Calculated properties

crystal; symmetry; case; measured; theory; remark; result
SrRu2O6; P-31m; -; highest zone-centre phonon = 632.5 cm⁻¹ (layered hexagonal, Ru honeycomb, powder, 300 K, polarized Raman); r2SCAN meta-GGA; without LO-TO splitting; top optical phonon 650 cm⁻¹
RaMo3O10; P21/c; -; -; r²SCANh; -; energy of formation -2.3 eV per atom
Sc4SnS2; Cmcm; -; -; r2SCAN meta-GGA; -; bulk modulus 89 GPa
SmPd2Ge; Pnma; -; -; r²SCAN, from the optical spectrum; -; plasma energy of the free electrons 2.29 eV
Cu2CdSiSe4; I-42m; temperature: 300; -; Boltzmann equation in r²SCAN; -; "mean lattice thermal conductivity at 300 K by the Boltzmann equation in r2SCAN 3.37 W/(m K); lattice thermal conductivity in its worst direction at 300 K by the Boltzmann equation in r2SCAN 3.07 W/(m K); ratio of the best direction's lattice thermal conductivity to the worst's at 300 K by the Boltzmann equation in r2SCAN 1.15; mean width of the phonons, as a share of their frequency, at 300 K by the Boltzmann equation in r2SCAN 3.70 %; share of the lattice thermal conductivity that is tunnelling between modes at 300 K by the Boltzmann equation in r2SCAN 3.42 %"
Cd4TeS3; R3m; -; -; r2SCAN meta-GGA; -; electronic permittivity by r2SCAN 6.50
B20 RuGe; -; -; -; r2SCAN meta-GGA; -; volume 14 Å³ per atom
Dy3GaS6; Cmc2_1; (131) surface plane; -; r2SCAN meta-GGA; -; surface energy 0.7 J/m²
Sn2Sb2Te4S; P-3m1; -; -; r²SCANh; -; volume 31 Å³ per atom
YAsTe; Pnma; -; -; r²SCANh; -; net moment 0.0 μB per atom
Ga2Te3; Cc; -; Ga2Te3 (sphalerite, F-43m): thermal conductivity = 0.469 W/(m K) (300 K, lattice part), thermal conductivity = 1.4 W/(m K) (approximate); r²SCAN+rVV10; -; "lattice thermal conductivity along a at 300 K by the Boltzmann equation in r2SCAN 3.53 W/(m K); lattice thermal conductivity along b at 300 K by the Boltzmann equation in r2SCAN 2.60 W/(m K); lattice thermal conductivity along c at 300 K by the Boltzmann equation in r2SCAN 3.71 W/(m K); free path beyond which half of the heat is carried at 300 K by the Boltzmann equation in r2SCAN 67.1 nm; mean lattice thermal conductivity with one isotope of each element at 300 K by the Boltzmann equation in r2SCAN 3.30 W/(m K); share of the heat-carrying phonons' scattering that is by four-phonon collisions at 300 K by the Boltzmann equation in r2SCAN 11.3 %"
NiPtSi2; P21/m; (11-1) surface, no spin; -; r2SCAN meta-GGA; -; surface energy 1.4 J/m²